ordered Al0.25Ga0.75N [Cm, monoclinic], (010) facet, 4.7 Å slab / DFT-PBEsol / VBM depth below vacuum 5.6 eV
ordered Cd0.5Zn1.5SO [Amm2, orthorhombic] / HSE06+D3(BJ)-ATM / calculated E_gap 2.2 eV
Al2InScO6 [R3, rhombohedral] / MACE-MPA-0 (machine-learned potential) / bulk modulus 170 GPa
RuPbO4 [P-421m, tetragonal], (100) facet, 9.5 Å slab / DFT-PBEsol / γ_surf 0.5 J m⁻²
TiO2, (100) film, about 14 Å thick / DFT-PBEsol / electron affinity (EA) 5.4 eV
ordered Si0.5Ge0.5 [Pm, monoclinic], Al-for-Si substitution (next to 4 Ge), substitution level 1/16 / PET-OMAD-S (machine-learned potential) / substitutional energy 0.3 eV
ordered W0.5Mo0.5 [Imma, orthorhombic], (001) facet, 4.5 Å slab / DFT-PBE / ⟨dNN⟩ 2.581 angstrom / geometric slab thickness excluding atomic radii 2.127 angstrom / minimum nearest-neighbour distance 2.581 angstrom
SnSi2Ge3 [P3m1, trigonal], neutral Ge on the Sn site, 24 atoms per supercell / DFT (LDA) / N(E) within ~0.4 eV of EF 0.069 states/eV per atom
Sn4Cu3Co [P-3m1, trigonal] / SevenNet-l3i5 (machine-learned potential) / G_VRH 16.93 GPa / Young's modulus (Voigt–Reuss–Hill average) 47.82 GPa / C11 105.2 GPa / C12 94.44 GPa / C13 71.51 GPa / C33 134.1 GPa
CaMg2Sb2 [P-3m1], (0001) surface, 7.6 Å film / DFT-PBE / VBM depth below vacuum 4.0 eV
ordered Sc0.6In0.4N [I4/mmm, tetragonal], (110) facet, 9.1 Å slab / DFT (LDA) / VBM depth below vacuum 4.5 eV
AgMg14Sb [P-6m2, hexagonal] / DFT (r2SCAN) / N(E) within ~0.4 eV of EF 0.373 states/eV per atom
GaCaN [P4/nmm, tetragonal] / DFT-PBEsol / volume 16 Å³/atom; vs experimental value: volume = 16.05 Å³/atom (diffraction)
Ga2In2K [I4/mmm, tetragonal], (100) facet, 9.2 Å slab / DFT (r2SCAN) (remark: doubtful) / N(E) within ~0.2 eV of EF 0.394 states/eV per atom
CuLa3GeSe7 [P63, hexagonal] / DFT-PBE / unit cell dimension a 10.81 angstrom / unit-cell parameter c 6.210 angstrom; vs experimental value: a = 10.725 Å (hexagonal)
HfTiCSi [Pmc21], (010) surface, 9.6 Å film / DFT (LDA) (remark: doubtful: it includes the strain energy of another functional's geometry) / γ_surf 2.4 J m⁻²
hcp Co, substitutional Zn, 6.25% Zn doping / DFT-PBEsol / unit cell dimension a 2.465 angstrom / unit-cell parameter c 3.989 angstrom / ⟨d⟩ from the doped site to its 12 NNs 2.486 angstrom / change in cell volume per atom 1.117 %
MnCrB8 [C2/m, monoclinic] / DFT-PBE / formation energy per atom -0.3 eV per atom
Tl3Al3P3Sb2As [P31m] / DFT-PBEsol / volume 27 Å³/atom
chalcopyrite MgSiAs2, (110) facet, 10.5 Å slab / DFT-PBE / calculated E_gap 0.9 eV; vs experimental value: bulk MgSiAs2 (I-42d): optical gap = 1.83 eV (at an unstated temperature)
CoWMo2Si8 [Immm] / DFT (LDA) (remark: doubtful: it includes the strain energy of another functional's geometry) / mixing energy relative to WMoSi4 and CoMoSi4 in the Cmmm structure -18.45 meV per atom
ordered Mg0.2Zn0.8S0.2Se0.8 [R3m, rhombohedral], (11-20) facet, 4.0 Å slab / BLYP / calculated smallest direct gap 2.752 eV
MoTaSe2Te2 [P1, triclinic], Bi-for-Se substitution (site 3 of 4), substitution level 1/8 / PBE+D3(BJ) / unit cell dimension a 3.446 angstrom / b 5.990 angstrom / unit-cell parameter c 13.65 angstrom / ⟨d⟩ from the doped site to its 3 NNs 2.895 angstrom / change in cell volume per atom 1.334 %
GaIn2N3 [I-4m2, tetragonal] / DFT-PBE / calculated E_gap 0.0 eV
MnNiP [P-62m], Se substituting for P (next to 3 Mn and 6 Ni), 16.7% Se / r²SCAN+rVV10 / N(E) within ~0.4 eV of EF 0.569 states/eV per atom / degree of spin polarisation around EF -15.04 % / total spin moment ms of the cell 18.74 μB / largest atomic spin magnetic moment 3.218 μB
ordered Sn0.125Si0.875C [R3m, rhombohedral], Ga-for-Si substitution (site 5 of 7), 4.76% Ga doping / GFN1-xTB (tight binding) / calculated largest spacing between adjacent energy levels near the Fermi level 1.558 eV / calculated E_LUMO − E_HOMO 0.000 eV
Al4Cu3 [C2/m, monoclinic], (100) facet, 8.7 Å slab / DFT-PBE (remark: doubtful) / N(E) within ~0.2 eV of EF 0.395 states/eV per atom
PdCo [R-3m, rhombohedral], neutral interstitial N, 32 atoms per supercell / DFT-PBEsol / N(E) within ~0.4 eV of EF 1.182 states/eV per atom / degree of spin polarisation around EF -62.83 % / total spin moment ms of the cell 31.21 μB / largest atomic spin magnetic moment 1.887 μB
ordered Ga0.5Al0.5Sb [R3m, rhombohedral], neutral Ga on the Al site, supercell size: 28 atoms, reference: pure elements / DFT-PBE / E_f 0.0 eV
NiTiSi2 [Pmn21, orthorhombic], (100) facet, 9.5 Å slab / DFT (r2SCAN) / calculated E_gap 0.0 eV
GeSb2SeTe3 [R3m, rhombohedral], two-dimensional crystal, thickness 1 layer / vdW-DF-cx (remark: doubtful) / electron affinity (EA) 5.2 eV
ordered In0.6Al0.4As [Cm, monoclinic], Sn-for-In substitution (site 2 of 2), substitution level 1/9 / DFT (r2SCAN) / unit cell dimension a 7.259 angstrom / b 21.22 angstrom / unit-cell parameter c 4.181 angstrom / ⟨d⟩ from the doped site to its 4 NNs 2.679 angstrom / change in cell volume per atom 1.038 %